| formula | symmetry | system | lab value | theory | remark | result |
|---|---|---|---|---|---|---|
| SnNbZr | I4/mmm, No. 139 | - | - | HSE06 | - | theoretical band gap 0.00 eV |
| ZrSrTeO6 | P312, No. 149 | Ta_Zr, 1-in-6 replacement | - | optB86b-vdW | doubtful: the moment doesn't fit the electron count, so bands are partly filled on this k-mesh | cell spin magnetic moment 0.554 μB; largest local spin magnetic moment μ_spin 0.093 μB |
| orthorhombic AgCNS | Pnnm | V substituting for Ag, 1 in 8 | - | r2SCAN | - | cell spin magnetic moment 4.001 μB; largest local spin magnetic moment μ_spin 2.738 μB |
| Mg3YCu8 | P1 | neutral Cu vacancy (site 3 of 4), 36-atom cell, from the pure elements | - | HSE06 | doubtful: it includes the strain energy of another functional's geometry | formation energy 1.03 eV |
| Y2C3N6 | C2/m | Mn substituting for Y, 1 in 6 | - | HSE06 | - | theoretical largest energy gap near the Fermi level 2.028 eV; theoretical HOMO-LUMO gap 0.921 eV; cell spin magnetic moment 4 μB; largest local spin magnetic moment μ_spin 4.027 μB |
| SrPt3Al2 | P6/mmm | - | a = 5.663, c = 3.894 Å (293 K, diffraction) | r2SCAN | - | lattice parameter a 5.702 Å; cell parameter along the c axis 3.889 Å |
| MnZnSiO5 | P-1, No. 2 | V_Si⁰, 32-atom host supercell, chemical potentials taken from the elemental phases | - | r2SCAN | not the ground state; doubtful | formation energy 13.33 eV |
| Sn3ZrS7Se | Pm, No. 6 | - | - | GLLB-SC | doubtful | hole effective mass mh* harmonically averaged over directions 0.546 m0 |
| GaV2Ta | P4/mmm, No. 123 | Sn_Ga, Sn doping level: 25% | - | r²SCAN+SOC | - | D(E) averaged from about 0.4 eV below to about 0.4 eV above EF 0.831 states/eV per atom |
| GaCd2LiTe4 | I-42m, No. 121 | - | - | r2SCAN | - | formation energy from the elements -0.66 eV/atom |
| V2PdAgS4 | P-3m1 | (11-20) surface, 6.2 Å film | - | PBEsol | - | electron work function 4.70 eV |
| Pd2Au6Al | - | (100) film, about 14 Å thick (on the ordered crystal's own axes), with Pt for the outermost Au | - | HSE06 | - | D(E) averaged from about 0.2 eV below to about 0.2 eV above EF 0.294 states/eV per atom |
| Sn2Sr3BaO8 | Amm2, No. 38 | - | - | r2SCAN | doubtful | hole effective mass mh* harmonically averaged over directions 1.478 m0 |
| CdSr2O3 (10-10) surface | P-3m1, No. 164 | d_slab = 12.3 Å | - | HSE06 | - | CBM depth below vacuum 2.04 eV |
| SrSbO2Cl (010) surface | P2_1/m, No. 11 | d_slab = 4.2 Å | - | r2SCAN | - | specific surface energy 0.41 J m⁻² |
| lutetium pyrogermanate | C2/m, No. 12 | - | - | rSCAN | doubtful: it includes the strain energy of another functional's geometry | formation energy from the elements -2.86 eV/atom |
| GaZnIr | P-62m, No. 189 | - | - | PBEsol | - | formation energy from the elements -0.29 eV/atom |
| La2Y2Zr3O12 | R-3 | Sc substituting for La, 1 in 4 | - | HISS+SOC | - | theoretical largest energy gap near the Fermi level 6.389 eV; theoretical HOMO-LUMO gap 6.389 eV |
| AgAt | F-43m | (110) surface, 7.0 Å film | - | r2SCAN | - | IP 5.56 eV |
| AgPb2ClBr4 | C2/m | - | - | MS1 | - | me* 0.40 m0 |
| ScPd5In4 | P4/mmm | neutral In-on-Sc antisite, 40-atom cell, from the pure elements | - | PBEsol | - | formation energy 0.65 eV |
| GaPdRuHf (100) surface | I-4m2, No. 119 | d_slab = 10.5 Å | - | HSE06 | - | theoretical band gap 0.00 eV |
| CrRu2Sn | Fm-3m | - | - | PBEsol | not the ground state | cell volume per atom 14.6 Å³ per atom |
| InAl4P4As | R3m | - | - | PET-OMAD-S+D3(BJ) (machine-learned potential) | - | bulk modulus B 80 GPa |